Calculated properties

At the MACE-MPA-0 (machine-learned potential) level, the Zn-Sn compound Zn₇Sn in Fm-3m shows an atomic volume of 17 Å3/atom.
At the PET-OMat-S (machine-learned potential) level, the Ti-Mn-In compound TiMn₄In in F-43m shows an atomic volume of 13 Å3/atom.
At the PET-MAD-S 1.6 (machine-learned potential) level, CuAgAl₂Te₄ (copper silver aluminum telluride) in P1 shows an atomic volume of 29 Å3/atom.
According to PBEsol, Sr₂HfBiO₆ (strontium hafnium bismuth oxide) in P2₁/c has an atomic volume of 14 Å3/atom.
According to PET-OMat-S+D3(BJ) (machine-learned potential), orthorhombic N₅Ta₃ has an atomic volume of 13 Å3/atom. When N5Ta3 (Cmcm) is measured, the volume is 12.82 Å³/atom (diffraction).
According to PBEsol, AuGeInS₂Se₂ in C2 (uniaxial strain ∥ [100]: +0.8%) has an atomic volume of 24 Å3/atom.
According to r2SCAN, NaMg4PAs2 in P4/mmm has an atomic volume of 24 Å3/atom.
According to r2SCAN, CoN in Fm-3m has an atomic volume of 8 Å3/atom.